First-principles data

1. GeSc2Se2Te2 [I-4m2]: DFT-PBEsol E_form -0.98 eV atom⁻¹
2. MgCdZn2Si2O8 [No. 5]: SCAN conduction-band effective mass 0.36 m_e
3. P [No. 64], under 2 GPa: DFT (LDA) (remark: without LO-TO splitting) highest Γ-point phonon frequency 448 1/cm [expt.: P (orthorhombic A17 black phosphorus, Cmce) at ambient pressure: highest zone-centre phonon = 467 cm⁻¹ (Raman)]
4. Ba2RuSnO6 [No. 225]: DFT-PBE E_form -1.91 eV atom⁻¹
5. Li2TaNbO6 [R-3]: MS2 calculated E_g 2.94 eV
6. Si3GeO8 [No. 5]: HSE06@PBE calculated E_g 6.74 eV
7. WTaSTe3, sheet: DFT-PBEsol average nearest-neighbor distance 2.559 Å, vertical distance between the top and bottom atoms 3.770 Å, a-axis length 3.495 Å, lattice constant b 6.020 Å, mean distance between the tantalum site and the 6 closest atoms 2.668 Å
8. CuPt-ordered Ga2PAs: DFT-PBE cell volume per atom 22.7 Å^3/atom
9. Ta2O5 [No. 65], +4.5% [100] uniaxial strain, lateral dimensions fixed: SevenNet-0 (machine-learned potential) strain energy per atom 27.59 meV per atom, tension-positive uniaxial stress 13.22 GPa
10. CuAl [Pm-3m], on the lattice of NiAl: RPBE DOS near E_F (about ±0.2 eV) 0.302 states/eV per atom, average Fermi velocity 8.776 10⁵ m/s, single-crystal elastic constant C11 151.8 GPa, single-crystal elastic constant C12 175.3 GPa, single-crystal elastic constant C44 76.75 GPa
11. CuGaPCl [No. 24], biaxially strained by -1.5% in the (001) plane: DFT-PBE calculated E_g 0.72 eV
12. zinc-blende InP, biaxially strained by +3% in the (001) plane: CHGNet 0.3.0 (machine-learned potential) strain energy per atom 4.306 meV per atom, mean in-plane stress σ_∥ (positive = tensile) 0.805 GPa
13. ZrSi3O8 [R3m]: DFT-PBE a-axis length 5.468 Å, unit cell dimension c 28.10 Å, ρ 2.077 g/cc, average nearest-neighbor distance 1.648 Å, minimum first-shell coordination distance d_min of Si 1.607 Å, distance from Si to its farthest first-shell neighbor 1.656 Å
14. Hf2Fe2In [P4/mbm]: DFT-PBE max. atomic spin moment m_s 1.720 Bohr magnetons
15. Mo [Im-3m]: DFT-PBEsol DOS near E_F (about ±0.2 eV) 0.612 states/eV per atom, average Fermi velocity 8.076 10⁵ m/s, modulus of rigidity (Hill average) 125.8 GPa, Young's modulus E in the Hill approximation 328.8 GPa, single-crystal elastic constant C11 498.6 GPa, single-crystal elastic constant C12 175.6 GPa [expt.: shear modulus = 117 GPa (297 K), Young's modulus = 320 GPa (bcc), C11 = 460 GPa (bcc), C12 = 176 GPa (bcc)]
16. CsCl-type RhIn [Pm-3m]: vdW-DF-C09 cell volume per atom 16.5 Å^3/atom [expt.: volume = 16.32 Å³/atom (diffraction)]
17. CaTi2O5 [No. 59], under 5 GPa: GFN1-xTB (tight binding) (remark: doubtful: it relaxed to a cell whose proportions differ from the given one's by over 8%) m_h* (harmonic average over directions) 1.968 m_e
18. YHfRu2 [No. 123], biaxially strained by -2.4% in the (001) plane: DFT-PBEsol DOS near E_F (about ±0.2 eV) 0.417 states/eV per atom, average Fermi velocity 6.759 10⁵ m/s
19. alpha-Sn: DFT (r2SCAN) DOS near E_F (about ±0.2 eV) 0.029 states/eV per atom, modulus of rigidity (Hill average) 25.31 GPa, Young's modulus E in the Hill approximation 63.58 GPa, single-crystal elastic constant C11 67.40 GPa, single-crystal elastic constant C12 31.53 GPa, single-crystal elastic constant C44 31.88 GPa [expt.: C11 = 69 GPa (cubic, single crystal), C12 = 29 GPa (diamond), C44 = 36 GPa (gray tin (α), single crystal); Sn (I41/amd): Young's modulus = 55 GPa (298 K); Sn (β (tetragonal), I41/amd): shear modulus = 20.6 GPa]
20. Sn2GeSi4 [R3m], +1% biaxial strain in the (0001) plane: GFN1-xTB (tight binding) cell volume per atom 25.0 Å^3/atom
21. TiVO3 [R-3], +2% biaxial strain in the (0001) plane, other dimensions held: DFT-PBE (remark: not the ground state) max. atomic spin moment m_s 1.603 Bohr magnetons, strain energy per atom 10.15 meV per atom, mean in-plane stress σ_∥ (positive = tensile) 7.968 GPa
22. TiAlN2 [No. 122], at the lattice parameters of InAlN2: DFT-PBEsol calculated E_g 0.00 eV
23. Cd5MgS3Se3 [P3m1]: DFT-PBEsol B_0 55 GPa
24. MgZnO2 [P3m1], -2% biaxial strain in the (10-10) plane: DFT-PBEsol conduction-band effective mass 0.24 m_e